La3Zn22 (I41/amd): calculated and measured properties

### Formation energy
| source | value | notes |
|---|---|---|
| r2SCAN+rVV10 | -0.314 eV/atom | calculated |
| r²SCAN | -0.314 eV/atom | calculated |
| lab | -647.4 kJ/mol, or -0.2684 eV/atom | formation enthalpy, powder, 298 K, solution calorimetry in liquid tin |